Calculated properties

Q: What does r²SCAN+D3(BJ)-ATM give for Ba3BrCl5 (Amm2) (remark: doubtful)?
A: The hole mass (harmonic mean over directions) is 2.592 m_e.

Q: What does rSCAN give for Y4Cu2LiAgC2 (I4/mmm) (remark: doubtful: it includes the strain energy of another functional's geometry)?
A: The formation energy is -0.19 eV per atom.

Task: estimate the MS0 result for PdSnF6 (R-3m).
Answer: formation energy -1.69 eV per atom

Task: estimate the GGA-PBEsol result for hexagonal tungsten silicide (P6222).
Answer: lowest optical phonon at the zone centre (negative if imaginary) 155.0 cm⁻¹

Q: What does HSE06+D3(BJ) give for C6Br4O6Ru2 (C2/m) (under an applied pressure of 1 GPa) (remark: without LO-TO splitting)?
A: The highest zone-center phonon is 2244 cm⁻¹.

Task: estimate the GGA-PBEsol result for LiYAuTl (F-43m) (remark: without LO-TO splitting).
Answer: highest zone-center phonon 305 cm⁻¹

In experiments on Sb2S3 (Pnma), the volume is 24.37 Å³/atom (diffraction).
Q: What does DFT-LDA give for stibnite diantimony trisulfide (Pnma)?
A: The volume is 22.8 Å³ per atom.

Task: estimate the GGA-PBEsol result for CsClF (I4/mmm).
Answer: static dielectric constant 10.0

Task: estimate the GGA-PBEsol result for Mg2Cd4ZnTe7 (R3m).
Answer: volume 33.0 Å³ per atom

Q: What does GGA-PBEsol give for Ru2PtGa4 (I4/mmm)?
A: The theoretical band gap is 0.00 eV.

Task: estimate the PET-OMat-S (machine-learned potential) result for BeCd2Zn3Te6 (P3m1).
Answer: shear modulus (Hill average) 17.42 GPa, Young's modulus (Hill average) 45.62 GPa, elastic constant C11 63.71 GPa, elastic constant C12 26.66 GPa, elastic constant C13 24.91 GPa and elastic constant C33 79.70 GPa

Task: estimate the rMS-RPBEl result for Pd2Zn3 (P-3m1).
Answer: volume 15.9 Å³ per atom